[Tersoff (force field)] ordered Ge0.3Si0.7 (space group R3m, No. 160) (remark: without LO-TO splitting): ω_max(Γ) = 524 cm-1; vs lab value: Ge0.3Si0.7 (alloy, Fd-3m): highest zone-centre phonon 499 cm⁻¹ (film, Raman)
[PBE+D3(BJ)] HfSSe (space group P2/m, No. 10), +0.5% uniaxial strain along [001] (remark: without LO-TO splitting): ω_max(Γ) = 310 cm-1
[PBEsol] ZrSi3O8 (space group Fmm2, No. 42) (remark: without LO-TO splitting): ω_max(Γ) = 1178 cm-1
[r2SCAN] AlCl3, two-dimensional (2D) nanosheet, +2% biaxial strain in its plane (remark: without LO-TO splitting): ω_max(Γ) = 481 cm-1
[PBE] SrAuAs (space group P63/mmc), +3% biaxial strain in the (10-10) plane (remark: doubtful: the k-mesh, or the interpolation on it, may be too coarse; without LO-TO splitting): ω_max(Γ) = 142 cm-1
[SevenNet-l3i5 (machine-learned potential)] La2PbZrO6 (space group R-3, No. 148) (remark: without LO-TO splitting): ω_max(Γ) = 611 cm-1
[PBEsol] HfGeO4 (space group P-4m2, No. 115) (remark: without LO-TO splitting): ω_max(Γ) = 734 cm-1
[PET-OMAD-S (machine-learned potential)] Li6ZnO4 (space group P42/nmc, No. 137), +1% biaxial strain in the (001) plane (remark: without LO-TO splitting): ω_max(Γ) = 677 cm-1
[PBEsol] SrTiO3 (space group P4mm, No. 99), +1.6% biaxial strain in the (001) plane (remark: without LO-TO splitting): ω_max(Γ) = 535 cm-1; vs lab value: unstrained SrTiO3 (cubic perovskite, Pm-3m): highest zone-centre phonon 546 cm⁻¹ (earlier experimental reports)
[PET-OMat-S (machine-learned potential)] Nb2MoVO8 (space group Cmm2, No. 35) (remark: not the ground state; doubtful: it relaxed to a cell whose proportions differ from the given one's by over 8%; without LO-TO splitting): ω_max(Γ) = 774 cm-1
[PBEsol] Hf2Si3C5 (space group P3m1, No. 156), +1% biaxial strain in the (11-20) plane (remark: without LO-TO splitting): ω_max(Γ) = 857 cm-1
[MACE-MPA-0 (machine-learned potential)] PbCaTa2O6 (space group I-42m, No. 121) (remark: without LO-TO splitting): ω_max(Γ) = 629 cm-1
[PBEsol] Sn3CO8 (space group C2, No. 5) (remark: without LO-TO splitting): ω_max(Γ) = 1164 cm-1
[PBE] ordered In0.5Al0.5Sb (space group P3m1, No. 156) (remark: without LO-TO splitting): ω_max(Γ) = 296 cm-1
[LDA] CaSn2O3 (space group P4/nmm) (remark: without LO-TO splitting): ω_max(Γ) = 535 cm-1
[PET-MAD-S 1.6 (machine-learned potential)] Ba2MgF6 (space group P-3m1) (remark: without LO-TO splitting): ω_max(Γ) = 573 cm-1
[PBE] ordered InP0.25As0.75 (space group R3m, No. 160) (remark: without LO-TO splitting): ω_max(Γ) = 295 cm-1
[PBEsol] CaMgZn4As4 (space group P2/m, No. 10), -1.2% biaxial strain in the (001) plane (remark: without LO-TO splitting): ω_max(Γ) = 237 cm-1
[PBEsol] LiAu2 (space group P-3m1, No. 164) (remark: without LO-TO splitting): ω_max(Γ) = 411 cm-1
[LDA] PbSnSTe (space group C2/m) (remark: without LO-TO splitting): ω_max(Γ) = 175 cm-1
[PBEsol] Ba4Zr3SnO12 (space group P4/mmm, No. 123), -1% biaxial strain in the (001) plane (remark: without LO-TO splitting): ω_max(Γ) = 705 cm-1
[PBE] MnHg (space group Pm-3m, No. 221), on the lattice of MnPd (remark: without LO-TO splitting): ω_max(Γ) = 214 cm-1
[SevenNet-l3i5 (machine-learned potential)] TiWO5 (space group I4mm, No. 107) (remark: without LO-TO splitting): ω_max(Γ) = 958 cm-1
[PET-MAD-S 1.6 (machine-learned potential)] Sc2InN3 (space group P-3m1, No. 164), +2.4% biaxial strain in the (0001) plane (remark: without LO-TO splitting): ω_max(Γ) = 619 cm-1
[PBEsol] PdCoSi4 (space group P4/mmm, No. 123), +2.25% biaxial strain in the (001) plane (remark: without LO-TO splitting): ω_max(Γ) = 402 cm-1
[PBE] scheelite-type NaO4I (space group I41/a), +1.5% biaxial strain in the (001) plane (remark: without LO-TO splitting): ω_max(Γ) = 796 cm-1; vs lab value: unstrained NaO4I (I41/a): highest zone-centre phonon 847.3 cm⁻¹ (powder, 293 K, Raman)
[PBEsol] Sn3PtS8 (space group R-3m, No. 166), +1.6% biaxial strain in the (0001) plane (remark: without LO-TO splitting): ω_max(Γ) = 337 cm-1
[optB88-vdW] Sb2Te3 (space group R-3m, No. 166) (remark: without LO-TO splitting): ω_max(Γ) = 157 cm-1; vs lab value: highest zone-centre phonon 165 cm⁻¹ (rhombohedral, Raman spectroscopy)
[PBEsol] L12 Pd3Fe (space group Pm-3m, No. 221) (remark: without LO-TO splitting): ω_max(Γ) = 225 cm-1
[CHGNet 0.3.0 (machine-learned potential)] TaSb2VO10 (space group Amm2, No. 38) (remark: without LO-TO splitting): ω_max(Γ) = 881 cm-1
[GFN1-xTB (tight binding)] NbMoSSe3 (space group P3m1, No. 156) (remark: without LO-TO splitting): ω_max(Γ) = 350 cm-1
[PBEsol] CuPt-ordered GaP0.5As0.5 (space group R3m, No. 160), on the lattice of Al2PAs (remark: without LO-TO splitting): ω_max(Γ) = 344 cm-1